K4BeAs2 (R-3m)
functional: HSE06+D3
theoretical minimum direct energy gap: 1.81 eV
D_calc: 2.34 g/cm3
decomposition energy ΔE_d (compound minus competing phases): -17 meV atom⁻¹

Ti₂P (Pnma)
functional: r²SCAN
bulk modulus: 162 GPa

ZnNi₆MgN₂ (Fm3̄m)
functional: isotropic Eliashberg theory in PBEsol
superconducting transition temperature from isotropic Eliashberg theory: 12.7 K

Pd₅La(101̄1) (P6/mmm)
functional: GGA-PBEsol
γ_surf: 1.63 J/m²

Al₂CdAu₅ (Immm)
functional: G0W0 from r2SCAN
hot-electron lifetime at 2 eV (G0W0): 12.1 fs
mean free path for inelastic scattering of 2 eV electrons at the G0W0 level: 12.7 nm
mean free path for inelastic scattering of 5 eV electrons at the G0W0 level: 3.3 nm
G0W0 hole lifetime at 2 eV: 11.2 fs
inelastic mean free path (IMFP) of 2 eV holes from G₀W₀: 9.0 nm

zinc-blende GeSi (F-43m)
functional: perturbation theory (r2SCAN)
high-frequency dielectric constant ε_∞ used in the AMSET calculation: 12.9

orthorhombic FeGaO3 (Pna21)
functional: r2SCAN+U
maximum longitudinal piezoelectric coefficient d_33: 4.0 pC/N
piezoelectric coefficient e_33 along the direction of its maximum: 0.63 C m⁻²
maximum effective transverse piezoelectric coefficient e31,f: 0.72 C m⁻²
hydrostatic piezoelectric charge coefficient: 0.6 pC/N
lowest eigenvalue of the piezoelectric strain tensor d_3jk (field along polar axis 3): -3.3 pC/N
max. piezoelectric shear coefficient d_shear: 6.2 pC/N

In₂BaP₂ (P2₁/m)
functional: r²SCAN
total magnetic moment per atom: 0.00 μ_B/atom

VCrMgO₄ (Imma)
functional: r2SCAN+U
volume per atom: 10.5 A^3/atom

Bi₆Ca₄O₁₃ (Amm2)
functional: HSE
theoretical energy gap: 2.86 eV
observed: band gap = 2.82 eV (powder, diffuse reflectance)

Cd₃Sc₉O₂(022̄1) (P3̄m1)
functional: r²SCAN
γ_surf: 1.26 J/m²

BeZn₄S₅ (I4̄m2)
functional: r²SCAN
r2SCAN high-frequency relative permittivity: 5.34